When Cu2CdSnO4 (C2/m, No. 12) is calculated with revTPSS, the computed band-gap energy is 0.2 eV.
We ran PBEsol on CrFePtPd (Pmm2, No. 25) ([001], [010] shear strain component = +2.25%) and found that its ⟨dNN⟩ is 2.633 Å, its shortest Fe nearest-neighbour distance is 2.632 Å and its distance from iron to the furthest atom in its first coordination sphere is 2.698 Å.
When wurtzite BN (uniaxial [11-20] strain of +1%) is calculated with PBEsol, the computed direct gap Eg,dir is 8.117 eV. Measurements on BN (hexagonal layered, P63/mmc) find a smallest direct gap of 6.36 eV (film, 300 K, photocurrent excitation spectroscopy).
When PdAu2Sn (Fm-3m) is calculated with RPBE, the volume is 19 Å³ per atom.
When AlScO3 (Pm-3m, No. 221) is calculated with HSE06, the computed band-gap energy is 2.8 eV.
We ran PBEsol on MoB4 (Immm, No. 71) (+2% (001) biaxial strain) and found that its volume is 9 Å³ per atom.
We ran PBE+D3(BJ) on TaWSSe3 (P3m1, No. 156) (-0.75% (0001) biaxial strain) and found that its strain along the (0001) plane normal is 0.202 %.
We ran rVV10 on ordered PbS0.5Se0.5 (P4/nmm, No. 129) and found that its computed direct gap Eg,dir is 0.357 eV. Experimentally, PbS0.5Se0.5 (alloy, Fm-3m) has a band gap of 0.33 eV (300 K).
When Al3GaP2As2 (Fmm2, No. 42) is calculated with PBEsol (remark: without LO-TO splitting), the maximum zone-center phonon frequency (no LO-TO splitting) is 416 cm⁻¹.
When tetragonal SiS2 is calculated with GW (G0W0 from PBEsol), the computed band-gap energy is 4.0 eV.
When Mo3InS3 (P63/m, No. 176) is calculated with LDA, the min. optical phonon freq. at Γ (imag. as negative) is 40.57 cm⁻¹.
We ran revTPSS on ordered In0.5Al0.5N (R3m, No. 160) (uniaxial [0001] strain of -1.6%) and found that its volume is 13 Å³ per atom.
When Li2AgAl3O6 (C2/m, No. 12) is calculated with PBE, the computed direct gap Eg,dir is 2.786 eV.
When Na3AsSe4 (I-43m, No. 217) is calculated with HSE06+D3(BJ), the computed band-gap energy is 1.4 eV.
When Li2MnF6 (P42/mnm) is calculated with r2SCAN, the computed band-gap energy is 3.2 eV.
When Au (Fm-3m) is calculated with LAK, the volume is 19 Å³ per atom. Experimentally, Au (Fm-3m) has a volume of 16.96 Å³/atom (diffraction).